Simulation summary

DFT-LDA run on Mn1 Ni1 Si1 in #194, at 3 GPa finished: total magnetic moment per atom = 0.59 μB per atom; vs experimental value: Mn1 Ni1 Si1 (Pnma) at ambient pressure: net moment 0.873 μB/atom